Computed values

When monoclinic ordered In$_{0.75}$Ga$_{0.25}$Te$_{0.375}$Se$_{0.625}$ (Pm) (biaxial ε$_∥$ = +1%, (001) plane) is calculated with HSE06@PBE, the calculated lowest direct bandgap is 0.391 eV.
When orthorhombic Co$_2$Pt$_3$Ni$_3$ (Pmmm) is calculated with PBEsol, the net spin moment is 0.90 μB per atom.
We ran SevenNet-l3i5+D3(BJ) (machine-learned potential) on CaF2 (Pnma) and found that its volume is 12.5 Å³ per atom. In experiments on CaF2 (Fm-3m), the volume is 13.59 Å³/atom (diffraction).
When trigonal ordered Hg$_{0.25}$Zn$_{0.75}$S$_{0.5}$Te$_{0.5}$ (P3m1) is calculated with PET-OMat-S (machine-learned potential), the volume is 26.4 Å³ per atom.
We ran PBEsol on trigonal NbSnTe$_4$ (P3m1) and found that its electronic density of states near the Fermi level (within about 0.2 eV) is 0.833 states/eV per atom.
When hexagonal CrSi$_2$ (P6$_4$22) is calculated with PW91, the volume is 12.0 Å³ per atom. As measured, it has a volume of 12.02 Å³/atom (diffraction).
We ran r2SCAN+rVV10 on monoclinic ordered SnPtS$_{3.5}$Se$_{0.5}$ (Cm) (uniaxial ε_[100] = +3%, ε$_⊥$ = 0) and found that its harmonic average of the effective mass of holes over crystal directions is 1.168 m_0.
We ran vdW-DF-C09 on Sn (P63/mmc) and found that its volume is 35.6 Å³ per atom. When Sn (I41/amd) is measured, the volume is 27.05 Å³/atom (diffraction).